At the DFT (PBEsol) level, orthorhombic WB (Cmcm, no. 63) shows an atomic volume of 10.4 Å^3/atom. Measurements on WB (I41/amd) find a volume of 10.27 Å³/atom (diffraction).